DFT results

r2SCAN+rVV10 gives Zn2CdAs2 (I4_1/acd) a volume of 21.8 Å³ per atom.
DFT-r2SCAN gives Sc2LuNdO6 (Pmc2_1) a volume of 12.4 Å³ per atom.
DFT-r2SCAN gives Co3PtAl4 (P4/mmm) a volume of 12.2 Å³ per atom.
DFT-r2SCAN gives Te8S (C2) a volume of 35.5 Å³ per atom.
DFT-r2SCAN predicts that SnIn (P6_3/mmc) has a volume of 26.9 Å³ per atom.
DFT-PBEsol gives Nb5Sc4C4N5 (P-3m1) a volume of 11.0 Å³ per atom.
DFT-r2SCAN predicts that ordered SnTe0.2S0.8 (Cmc2_1) has a volume of 27.6 Å³ per atom.
r2SCAN+rVV10 gives BeInAlS4 (I-4) a volume of 20.4 Å³ per atom.
r2SCAN+U predicts that γ-FeLiO2 (I4_1/amd) has a volume of 8.9 Å³ per atom.
r2SCAN+U gives MoSrO4 (P2_1/c) a volume of 13.4 Å³ per atom. Experiment gives MoSrO4 (I41/a) a volume of 14.59 Å³/atom (diffraction).
r2SCAN+U predicts that MoVO5F (P2_1) has a volume of 12.8 Å³ per atom.
r2SCAN+rVV10 gives CdRbCsSiSe4 (C2/c) a volume of 32.0 Å³ per atom.